Simulation summary

## trigonal carborundum [P3m1], -2.4% biaxial strain in the (10-10) plane
GFN1-xTB (tight binding) results
volume: 10.9 Å³ per atom
measured: unstrained SiC (R3m): volume 10.35 Å³/atom (diffraction)

## Ga8P5As3 [Pm], +0.5% biaxial strain in the (100) plane
GFN1-xTB (tight binding) results
volume: 23.2 Å³ per atom